Q: What does rev-vdW-DF2 give for BN (P-6m2, #187) (+3% biaxial strain in the (0001) plane, other dimensions held) (remark: without LO-TO splitting)?
A: The maximum zone-center phonon frequency (no LO-TO splitting) is 1187 1/cm.
As measured, unstrained BN (hexagonal, AA' stacking, P63/mmc) has a highest zone-centre phonon of 1367 cm⁻¹ (infrared spectroscopy).

Task: estimate the PBE+D3(BJ) result for BaCuTeF (P4/nmm, #129).
Answer: heat of formation -1.93 eV/atom

Task: estimate the GW (G0W0@PBEsol) result for zinc-blende ZnS (-2% uniaxial strain along [111]).
Answer: calculated E_g 3.27 eV
Experimentally, unstrained ZnS (zincblende, F-43m) has a band gap of 3.54 eV (300 K, direct).

Q: What does PBE+U give for GdAg3Ga6Al (R-3c, #167)?
A: The V/N is 19.1 Å^3/atom.

Task: estimate the DFT-PBEsol result for ordered In0.75Ga0.25N (Pm, #6) (+2% biaxial strain in the (001) plane, other dimensions held).
Answer: strain energy 10.87 meV per atom and mean in-plane normal stress in the tension-positive convention 6.013 GPa

Task: estimate the DFT (r2SCAN) result for BiFeO3 (R3m, #160).
Answer: magnetization M 0.87 Bohr magnetons per atom
Experiment gives BiFeO3 (perovskite) a saturation moment per atom of 0.01 μB (in a saturating field, 5 K, weak ferromagnetism of canted antiferromagnet, epitaxial film, SQUID magnetometry).

Task: estimate the DFT-PBEsol result for Pb6SeS2Te3 (P31m) (on the lattice of Hg6SeS2Te3).
Answer: average nearest-neighbor distance 2.861 Å and avg. NN distance at the Pb site (4 neighbors) 2.987 Å

Task: estimate the WC result for rock-salt LuS.
Answer: DOS within ~0.2 eV of E_F 0.428 states/eV per atom and Fermi-surface average of v_F 9.102 10⁵ m/s

Q: What does LAK give for Ta2S5 (I4/mmm, #139) (at 3 GPa) (remark: doubtful: it includes the strain energy of another functional's geometry)?
A: The enthalpy difference with respect to the Cmmm structure is 278.4 meV per atom.

Task: estimate the hybrid DFT (HSE06) result for ordered Sn0.5Ge0.5S (Pmc21, #26) (remark: doubtful: it includes the strain energy of another functional's geometry).
Answer: energy per atom referenced to the Pmn21 atomic arrangement -2.984 meV per atom

Q: What does PBE+D3(BJ) give for Li5BiO (F-43m)?
A: The calculated E_g is 0.17 eV.

Q: What does PBE+D3(BJ) give for Mo2SSe2Te (P21/m, #11) (+2.4% biaxial strain in the (001) plane, other dimensions held)?
A: The conduction-band effective mass is 0.77 m0.

Q: What does DFT-PBE give for cubic CsO4Cl?
A: The V/N is 22.0 Å^3/atom.
Experimentally, it has a volume of 21.01 Å³/atom (diffraction).

Task: estimate the DFT (r2SCAN) result for SrAgAs (P63/mmc).
Answer: C44 29.45 GPa, Voigt-Reuss-Hill Poisson ratio ν_VRH 0.240, polycrystalline longitudinal sound velocity 4.132 km/s, isotropic aggregate V_S 2.416 km/s and θ_D from elastic constants 272.9 K
Measurements on SrAgAs (P63/mmc) find a Debye temperature of 220 K (single crystal, calorimetric, low-temperature Cp/T fit with T^3 and T^5 terms).

Task: estimate the DFT (r2SCAN) result for hexagonal WSi2 (P6222) (+0.75% biaxial strain in the (10-10) plane).
Answer: V/N 13.5 Å^3/atom
Measurements on unstrained WSi2 (I4/mmm) find a volume of 13.48 Å³/atom (diffraction).

Q: What does DFT (LDA) give for TaMoSe3Te (P3m1, #156)?
A: The DOS within ~0.2 eV of E_F is 0.664 states/eV per atom.

Task: estimate the DFT (r2SCAN) result for a two-dimensional crystal of CdBr2.
Answer: wavenumber of the lowest-lying optical phonon at the Brillouin zone centre (negative if imaginary) 75.29 1/cm

Task: estimate the PET-OMat-S (machine-learned potential) result for NbMo2N3 (P-6m2, #187) (+0.5% biaxial strain in the (10-10) plane).
Answer: V/N 10.5 Å^3/atom

Task: estimate the DFT (LDA) result for Pb2Hg6SeSTe6 (R3m, #160) (remark: doubtful: it includes the strain energy of another functional's geometry).
Answer: heat of formation -0.12 eV/atom

Q: What does PET-MAD-S 1.6 (machine-learned potential) give for CuIn2 (P-3m1, #164) (at 2 GPa)?
A: The wavenumber of the lowest-lying optical phonon at the Brillouin zone centre (negative if imaginary) is 64.15 1/cm.

Task: estimate the DFT-PBEsol result for Be3MnAu3Hg (R3) (+1.5% biaxial strain in the (0001) plane).
Answer: DOS within ~0.4 eV of E_F 0.349 states/eV per atom, largest single-site spin moment (m_max) 3.706 μ_B, strain energy 3.532 meV per atom and mean in-plane normal stress in the tension-positive convention 2.749 GPa

Q: What does GW (G0W0@PBE) give for cubic perovskite RbZnF3 (Pm-3m)?
A: The calculated E_g is 7.15 eV.

Task: estimate the PBE+D3(BJ) result for ordered ZnS0.5Se0.5 (Pmn21, #31) (+1.6% biaxial strain in the (010) plane).
Answer: V/N 21.4 Å^3/atom

Task: estimate the DFT (r2SCAN) result for Ag3PbP7 (P21/m, #11) (remark: doubtful).
Answer: conduction-band effective mass 0.57 m0